First-principles data

formula; symmetry; case; functional; remark; result; expt.
Bi2Sb2S3Se3; Cm, monoclinic; substitutional arsenic on the selenium site (AsSe) (site 1 of 3), 1-in-9 replacement; PBE+D3(BJ); -; "a 6.940 angstrom; b-axis length 4.018 angstrom; c 18.47 angstrom; mean dopant-site bond length (CN = 6) 2.935 angstrom; relative change in volume per atom -1.220 %"; -
Co4HfZrSi4; P4/mmm; Al substituting for Co, 25% Al; PBE; -; "a 3.705 angstrom; c 10.19 angstrom; mean dopant-site bond length (CN = 4) 2.403 angstrom; relative change in volume per atom 4.024 %"; -
Zr3GeO8; I-42m, tetragonal; substitutional vanadium on the zirconium site (8-fold site), 1-in-6 replacement; PBEsol; -; "a 4.973 angstrom; c 10.19 angstrom; mean dopant-site bond length (CN = 8) 2.108 angstrom; relative change in volume per atom -2.939 %"; -
MgScGaO4; R3m, rhombohedral; -; LDA; -; "a 3.269 angstrom; c 24.80 angstrom"; -
Ti2AlN; P63/mmc; -; PBEsol; -; "a 2.963 angstrom; c 13.54 angstrom"; a = 2.991, c = 13.619 Å (H phase)
Cd6SSe5; Cm; -; PBE; -; "a 22.62 angstrom; b-axis length 4.355 angstrom; c 7.541 angstrom"; -
MoReS2Se2; P1; -; PBE+D3(BJ); -; "a 3.172 angstrom; b-axis length 5.544 angstrom; c 12.83 angstrom"; -
MnFe2Co2; Imm2, orthorhombic; substitutional iridium on the cobalt site (IrCo) (next to 3 Co, 5 Fe and 4 Mn), 1-in-14 replacement; PBEsol; doubtful; "a 2.445 angstrom; b-axis length 3.475 angstrom; c 12.31 angstrom; mean dopant-site bond length (CN = 12) 2.505 angstrom; relative change in volume per atom 2.668 %"; -
Cs2HgO2; I4/mmm, tetragonal; ε_biaxial = -2%, strain plane (001); PBE; -; "a 4.452 angstrom; c 14.83 angstrom"; unstrained Cs2HgO2 (I4/mmm): a = 4.35, c = 14.51 Å (diffraction)
In2SeS; R3m, rhombohedral; -; PBE+D3(BJ); -; "a 3.956 angstrom; c 24.66 angstrom"; -
SnC; P63mc, hexagonal; substitutional vanadium on the tin site (site 2 of 2), 6.25% V doping, +0.8% biaxial strain in the (0001) plane; PBEsol; -; "a 3.585 angstrom; c 11.49 angstrom; mean dopant-site bond length (CN = 4) 2.022 angstrom; relative change in volume per atom -0.896 %"; -
MnSnGe; P4/nmm; -; PBE; not the ground state; "a 4.309 angstrom; c 6.080 angstrom; density 7.244 g cm⁻³; mean distance to the closest neighbouring atom 2.665 angstrom; minimum atomic pair distance r_min 2.614 angstrom"; -
Cu2CdSiSe4; I-4, tetragonal; substitutional indium on the cadmium site (InCd), 1-in-4 replacement; PBEsol; -; "a 5.632 angstrom; c 11.28 angstrom; mean dopant-site bond length (CN = 4) 2.654 angstrom; relative change in volume per atom 1.109 %"; -
Hf2TiNb3N6; P3m1; O substituting for N (site 6 of 6), 4.17% O; PBE; -; "a 3.028 angstrom; c 16.49 angstrom; mean dopant-site bond length (CN = 6) 2.286 angstrom; relative change in volume per atom 0.143 %"; -
In3Ga3S2Se4; Cm, monoclinic; -; PBE+D3(BJ); -; "a 16.31 angstrom; b-axis length 3.839 angstrom; c 11.96 angstrom; density 5.018 g cm⁻³; mean distance to the closest neighbouring atom 2.507 angstrom; lattice parameter β (conventional cell) 124.4 deg"; -
LaC2; -; thin (001)-oriented layer, thickness ≈ 13 Å; PBE; -; "a 3.948 angstrom; mean distance to the closest neighbouring atom 1.718 angstrom; z_max − z_min of the atomic positions 11.08 angstrom"; -